DFT results

At the r²SCAN+SOC level, K2Ag2HfS4 [C222] shows a spin splitting of the valence band of 10 meV and an energy separation of the spin-split conduction bands of 0.00 meV.

At the r2SCAN level, MgPd3As [C2/m] shows an average Mg Bader charge of 1.62 e, an average Pd Bader charge of -0.48 e and an average As Bader charge of -0.19 e.

According to r2SCAN, W2Co3Rh3 [Pm] has a N_5d(EF) of W in states/(eV·W atom) of 0.40, a N_3d(EF) of Co in states/(eV·Co atom) of 0.58 and a N_4d(EF) of Rh in states/(eV·Rh atom) of 0.43.

According to r²SCAN+U shifted to the HSE06 gap, CsGdFeO3 [P21/m] has an index of refraction at 589 nm for light polarized perpendicular to the ab-plane of 1.87, a refractive index for 589 nm light polarised parallel to the b-axis of 2.05 and a real part of the refractive index for E ∥ a at 589 nm of 2.07.

At the r2SCAN level, FrClF3 [I4/mmm] shows an energy separation ΔE to the next valence band of 0.05 eV.

At the r2SCAN level, Ta6IrSn [Pm-3] shows a formation energy from the elements of -0.3 eV/atom.

At the r2SCAN level, Ta2Co2GaSb [I-42d] shows a gallium 4p occupation number per atom of 2.6, an occupied Ga 4p band center relative to the valence band maximum of -2.23 eV, an antimony 5s occupation number per atom of 1.4, an occupied Sb 5s band center relative to the valence band maximum of -10.40 eV, an antimony 5p occupation number per atom of 3.6 and an occupied Sb 5p band center relative to the valence band maximum of -3.90 eV.

According to r2SCAN, FeNi4Cu [Pmmm] has an iron electric field gradient (Vzz) of -2.19 ×10²¹ V/m², an EFG asymmetry (Fe) of 0.69, a copper electric field gradient (Vzz) of 0.63 ×10²¹ V/m², an EFG asymmetry (Cu) of 0.14, a Cu quadrupolar coupling constant CQ (absolute value) of 3.37 MHz and a maximum copper nuclear quadrupole resonance (NQR) frequency of 1.69 MHz.

According to r²SCAN+rVV10, SrYBi2 [R-3m] has a strontium electric field gradient (Vzz) of -0.59 ×10²¹ V/m², an EFG asymmetry (Sr) of 0.00, a Sr quadrupolar coupling constant CQ (absolute value) of 4.38 MHz, a maximum strontium nuclear quadrupole resonance (NQR) frequency of 0.730 MHz, an yttrium electric field gradient (Vzz) of -0.24 ×10²¹ V/m² and an EFG asymmetry (Y) of 0.00.

According to r²SCAN+rVV10, C9H11NO5 [P21] has a CBM effective mass of 10.00 m0.

According to r2SCAN, HoMo6S8 [R-3] has a volume per atom of 18 Å³/atom. Experimentally, it has a volume of 17.87 Å³/atom (diffraction).

According to r2SCAN, ScIrAl [Pnma] has a mean interband ε″ (800–2500 nm) of 24.

According to r2SCAN, MgCu3Zn3 [P63/m] has a copper 3d occupation number per atom of 9.8, a centre of gravity of the occupied Cu 3d states with respect to the Fermi energy of -3.35 eV, a zinc 3d occupation number per atom of 10 and a centre of gravity of the occupied Zn 3d states with respect to the Fermi energy of -7.78 eV.

At the r2SCAN level, AgRuF6 [P-31c] shows a K0 of 16 GPa.

According to r²SCAN+rVV10, ordered Sr0.5Ca0.5SnAs [P4mm] has a spectral position of the reflectivity minimum of 740 nm and a R_min at the reflectivity dip of 36 %.

According to r2SCAN, MgCuAgAu [F-43m] has a 450 nm reflectance of 45 %, a 550 nm reflectance of 83 %, a 633 nm reflectance of 94 % and a 650 nm reflectance of 94 %.

According to r2SCAN, PdAlPaO6 [P312] has an energy above hull (E_hull) of 1 meV atom⁻¹, a cohesive energy of 6.02 eV/atom, a calculated density of 7.40 g/cc and a formation energy per atom including spin-orbit coupling of -2.580 eV/atom.

At the r2SCAN level, HfRu3Ga2 [P-3m1] shows a K0 of 220 GPa.

At the r2SCAN level, PdZn2Al [P4/mmm] shows an unscreened Drude ħω_p of 8.05 eV, a minimum Drude plasma frequency over polarization directions of 7.82 eV, a position of the lowest plasmon resonance of 15.12 eV, a localised surface plasmon Q factor (−ε1/ε2) for 633 nm light of 0.69, a solar energy absorption of an opaque layer of 28 % and a VLT (10 nm film) of 25 %.

At the r2SCAN level, Li2SrSiS4 [I-42m] shows a S quadrupolar coupling constant CQ (absolute value) of 17.4 MHz and a maximum sulfur nuclear quadrupole resonance (NQR) frequency of 8.75 MHz.

At the r²SCAN+rVV10 level, Sr8SnBi5 [I-4] shows a K0 of 31 GPa.

According to r2SCAN, TiWMn [I4mm] has a formation energy from the elements of 0.0 eV/atom.

At the r2SCAN level, CaFeCoGe2 [I-4m2] shows a K0 of 84 GPa.

According to r²SCAN+U, Gd4U2O11 [C2] has a Gd-site μ_spin magnitude (incl. SOC) of 6.82 Bohr magnetons, a U-site μ_spin magnitude (incl. SOC) of 0.82 Bohr magnetons and a total spin moment M_spin with spin–orbit coupling (SOC) of 1.84 μB per formula unit.